DFT results

At the r2SCAN+rVV10 level, monoclinic Hf5 N2 [C2/c] shows an atomic volume of 16 Å^3/atom.
At the r2SCAN+rVV10 level, Ag16Hg7MnSn8Se8S24 [Cm] shows an atomic volume of 25 Å^3/atom.
At the revTPSS level, AlHf4N3 [P63/mmc] shows an atomic volume of 14 Å^3/atom.
According to r²SCAN, tetragonal Cu3 Gd1 O8 Pb2 Sr2 [P4/mmm] has an atomic volume of 14 Å^3/atom.
According to r2SCAN+rVV10, orthorhombic Bi1 Br1 O2 Sn1 [Cmcm] has an atomic volume of 19 Å^3/atom.
According to r2SCAN+rVV10, orthorhombic Ba3 Cl2 Ge1 [Immm] has an atomic volume of 35 Å^3/atom.
At the r2SCAN+U level, tetragonal Ba1 O6 Ti4 [P4/mmm] shows an atomic volume of 12 Å^3/atom.
At the r²SCAN level, hexagonal N2 Si1 Y3 [P6_3/mmc] shows an atomic volume of 18 Å^3/atom.
At the r2SCAN+rVV10 level, Zn2TaN3 [Pmc21] shows an atomic volume of 13 Å^3/atom.
At the r2SCAN+rVV10 level, tetragonal Cu5 Sn7 [I4mm] shows an atomic volume of 20 Å^3/atom.
According to r²SCAN, trigonal Al35 As36 Fe1 [P-3m1] (no spin) has an atomic volume of 18 Å^3/atom.
According to r2SCAN+rVV10, orthorhombic Ba2 Mn1 Te3 [Pnma] has an atomic volume of 36 Å^3/atom. In experiments on it, the volume is 36.36 Å³/atom (diffraction).
According to HSE, monoclinic As7 Au8 O32 P1 [C2] has an atomic volume of 16 Å^3/atom.
According to r2SCAN+rVV10, Rb4MgCl6 [R-3c] has an atomic volume of 30 Å^3/atom.
At the r²SCAN level, tetragonal Ca47 Mn1 O16 Sn16 [I4/mmm] shows an atomic volume of 22 Å^3/atom.
At the r²SCAN level, hexagonal Ca5 Ir3 O12 [P-62m] shows an atomic volume of 12 Å^3/atom.
According to r²SCAN, HfAl2Ge [I-4m2] has an atomic volume of 17 Å^3/atom.
At the r2SCAN+rVV10 level, tetragonal Ag1 Dy1 Te2 [P-42_1m] shows an atomic volume of 29 Å^3/atom.
According to r²SCAN, hexagonal Al1 Cu5 [P-62m] has an atomic volume of 12 Å^3/atom.
According to r2SCAN+rVV10, monoclinic Ge3 Na1 Sb1 Te5 [Cm] has an atomic volume of 29 Å^3/atom.
At the r²SCAN level, zircon-type HoVO4 shows an atomic volume of 13 Å^3/atom. In experiments on it, the volume is 13.30 Å³/atom (diffraction).
At the r2SCAN+rVV10 level, trigonal C2 Sc9 Tl3 [P-3m1] shows an atomic volume of 20 Å^3/atom.
According to r²SCAN, orthorhombic Br1 La1 S1 [Pbca] has an atomic volume of 30 Å^3/atom.
According to r²SCAN, monoclinic O9 Sc1 V3 [C2/c] has an atomic volume of 16 Å^3/atom.